DFT results

| Crystal | Symmetry | Case | Method | Remark | Result | measured |
|---|---|---|---|---|---|---|
| orthorhombic Sc₂MnCuSi₄ | No. 38 | -1.2% biaxial strain in the (001) plane | GGA-PBEsol | - | electronic density of states near the Fermi level (within about 0.2 eV) 0.520 states/eV per atom; strain energy Es 4.586 meV per atom; avg. in-plane stress (+ = tension) -4.180 GPa | - |
| tetragonal Zr₂Pd₂Sn | No. 127 | - | HSE | - | electronic density of states near the Fermi level (within about 0.2 eV) 0.379 states/eV per atom | - |
| tetragonal CoPd₄Ni₂Fe | No. 99 | - | r²SCAN | - | electronic density of states near the Fermi level (within about 0.2 eV) 0.959 states/eV per atom; near-EF spin polarization -71.16 %; largest local spin magnetic moment μ_spin 3.266 Bohr magnetons | - |
| hexagonal YbPdAs | No. 189 | at 2 GPa | LDA (VWN) | - | electronic density of states near the Fermi level (within about 0.2 eV) 2.259 states/eV per atom | - |
| trigonal MgZnMo₂P₄ | No. 164 | - | TASK | - | electronic density of states near the Fermi level (within about 0.2 eV) 0.113 states/eV per atom | - |
| trigonal CdSb₂ | No. 164 | - | HSEsol | - | electronic density of states near the Fermi level (within about 0.2 eV) 0.342 states/eV per atom; average Fermi velocity 9.459 10⁵ m/s | - |
| tetragonal FePt₂Ni | No. 123 | +2.25% shear strain between [110] and [001] | DFT-LDA | - | electronic density of states near the Fermi level (within about 0.2 eV) 1.085 states/eV per atom; average Fermi velocity 2.840 10⁵ m/s; near-EF spin polarization -54.27 %; largest local spin magnetic moment μ_spin 2.934 Bohr magnetons; strain energy Es 2.772 meV per atom; stress in shear 3.081 GPa | - |
| orthorhombic MnFe₃Co₂Ni₂ | No. 38 | at 20 GPa | r²SCAN | - | electronic density of states near the Fermi level (within about 0.2 eV) 0.862 states/eV per atom; near-EF spin polarization -44.45 %; largest local spin magnetic moment μ_spin 2.973 Bohr magnetons | - |
| orthorhombic FeCo₃Pd₃ | No. 44 | - | v2-sregTM | - | electronic density of states near the Fermi level (within about 0.2 eV) 0.680 states/eV per atom; near-EF spin polarization -63.14 %; largest local spin magnetic moment μ_spin 2.901 Bohr magnetons | - |
| tetragonal Hg₄GeSTe₄ | No. 107 | - | GGA-PBEsol | - | electronic density of states near the Fermi level (within about 0.2 eV) 0.370 states/eV per atom | - |
| A15 W | - | -1.5% uniaxial strain along [110], other dimensions held | DFT-LDA | doubtful | electronic density of states near the Fermi level (within about 0.2 eV) 0.374 states/eV per atom | - |
| monoclinic LaYAg₃Zn | No. 8 | - | GGA-PBEsol | - | electronic density of states near the Fermi level (within about 0.2 eV) 0.674 states/eV per atom | - |
| TiSe2 | R-3m | - | DFT-LDA | - | electronic density of states near the Fermi level (within about 0.2 eV) 0.319 states/eV per atom; average Fermi velocity 3.561 10⁵ m/s | - |
| tetragonal ZrNi₅As | No. 123 | - | HSE | - | electronic density of states near the Fermi level (within about 0.2 eV) 0.297 states/eV per atom | - |
| hexagonal Ni₃Co | No. 194 | +2.4% biaxial strain in the (0001) plane, other dimensions held | HISS | doubtful: the run may have ended in a false, metastable or unconverged electronic or spin state | electronic density of states near the Fermi level (within about 0.2 eV) 0.273 states/eV per atom; near-EF spin polarization -10.52 %; largest local spin magnetic moment μ_spin 2.114 Bohr magnetons | unstrained Ni3Co (alloy, Fm-3m): ordered moment = 1.9 μB (for Co, neutron diffuse scattering) |
| monoclinic Mg₂Ni₂Ga₃ | No. 12 | on the lattice of Mg2Ir2Ga3 | GGA-PBEsol | - | electronic density of states near the Fermi level (within about 0.2 eV) 0.352 states/eV per atom | - |
| SnMo2S2Se4 | P3m1 | - | HSE | - | electronic density of states near the Fermi level (within about 0.2 eV) 0.155 states/eV per atom | - |
| tetragonal V₂Sn | No. 139 | - | mBEEF | - | electronic density of states near the Fermi level (within about 0.2 eV) 0.648 states/eV per atom; average Fermi velocity 3.238 10⁵ m/s | - |
| YPt7 | Fm-3m | on the lattice of ScPt7 | MN12-SX | doubtful | electronic density of states near the Fermi level (within about 0.2 eV) 0.706 states/eV per atom | - |
| trigonal Hf₂ZrSe₃Te₃ | No. 156 | - | HSE03 | - | electronic density of states near the Fermi level (within about 0.2 eV) 0.131 states/eV per atom | - |
| tetragonal MgNiGa | No. 107 | on the lattice of MgPdGa | DFT-LDA | - | electronic density of states near the Fermi level (within about 0.2 eV) 0.423 states/eV per atom; average Fermi velocity 6.125 10⁵ m/s | - |
| tetragonal BaAg₂Ge₂ | No. 139 | +1.6% uniaxial strain along [100] | GGA-PBEsol | - | electronic density of states near the Fermi level (within about 0.2 eV) 0.363 states/eV per atom; strain energy Es 1.512 meV per atom; uniaxial stress (+ tensile, − compressive) 1.486 GPa | - |
| orthorhombic TiRhCoCu | No. 47 | - | PBEsol+SOC | - | electronic density of states near the Fermi level (within about 0.2 eV) 0.771 states/eV per atom; largest local spin magnetic moment μ_spin 0.682 Bohr magnetons; largest magnitude of the atomic orbital moment μL 0.059 Bohr magnetons | - |
| hexagonal SrAuAs | No. 187 | +1.2% biaxial strain in the (0001) plane | r²SCAN+SOC | - | electronic density of states near the Fermi level (within about 0.2 eV) 0.166 states/eV per atom; average Fermi velocity 3.630 10⁵ m/s | - |
| hexagonal NbC | No. 187 | -1.6% uniaxial strain along [0001] | BEEF-vdW | - | electronic density of states near the Fermi level (within about 0.2 eV) 0.845 states/eV per atom; average Fermi velocity 3.491 10⁵ m/s; strain energy Es 6.108 meV per atom; uniaxial stress (+ tensile, − compressive) -10.19 GPa | - |
| orthorhombic Zr₂BAs | No. 63 | - | r²SCAN | - | electronic density of states near the Fermi level (within about 0.2 eV) 0.361 states/eV per atom; Hill-averaged shear modulus GH 88.25 GPa; VRH Young's modulus 215.1 GPa; Hill-averaged Poisson ratio 0.218; longitudinal acoustic velocity (polycrystalline average) 6.103 km/s; transverse acoustic velocity vT in polycrystalline form 3.663 km/s | - |
| tetragonal Ti₃Mo₂Cu | No. 123 | - | r²SCAN-L | - | electronic density of states near the Fermi level (within about 0.2 eV) 1.144 states/eV per atom | - |
| orthorhombic ZnSnBi₂ | No. 59 | -1% uniaxial strain along [001] | GGA-PBEsol | - | electronic density of states near the Fermi level (within about 0.2 eV) 0.476 states/eV per atom; strain energy Es 0.296 meV per atom; uniaxial stress (+ tensile, − compressive) -0.312 GPa | - |
| WNb | Cmmm | - | AM05 | - | electronic density of states near the Fermi level (within about 0.2 eV) 0.669 states/eV per atom; average Fermi velocity 7.083 10⁵ m/s | - |
| monoclinic ordered BaSi₀.₂₅Ge₀.₇₅ | No. 8 | -1.6% uniaxial strain along [010] | GGA-PBEsol | - | electronic density of states near the Fermi level (within about 0.2 eV) 0.369 states/eV per atom; strain energy Es 1.655 meV per atom; uniaxial stress (+ tensile, − compressive) -1.039 GPa | - |
| trigonal Re₃S₅Se | No. 156 | - | DFT-LDA | - | electronic density of states near the Fermi level (within about 0.2 eV) 0.980 states/eV per atom | - |
| tetragonal TiNi₂Ga | No. 123 | - | optB86b-vdW | - | electronic density of states near the Fermi level (within about 0.2 eV) 0.817 states/eV per atom; average Fermi velocity 2.662 10⁵ m/s | - |